{"formula": "Ta2AlC MAX phase", "sg": "P63/mmc, no. 194", "xc": "r²SCAN, harmonic", "remark": "without LO-TO splitting", "highest Γ-point phonon frequency [1/cm]": 666}
{"formula": "tetragonal magnesium fluoride", "expt.": "highest zone-centre phonon 511.2 cm⁻¹ (rutile, single crystal, 300 K, Raman spectroscopy)", "xc": "revPBE+D3", "remark": "without LO-TO splitting", "highest Γ-point phonon frequency [1/cm]": 503}
{"formula": "chalcopyrite silver gallium telluride", "xc": "BEEF-vdW", "remark": "without LO-TO splitting", "highest Γ-point phonon frequency [1/cm]": 186}
{"formula": "brucite magnesium hydroxide", "sg": "P-3m1, no. 164", "expt.": "highest zone-centre phonon 3697 cm⁻¹ (brucite, powder, FTIR)", "xc": "PET-OMAD, harmonic, on a structure that the potential relaxed and DFT didn't", "remark": "without LO-TO splitting", "highest Γ-point phonon frequency [1/cm]": 3695}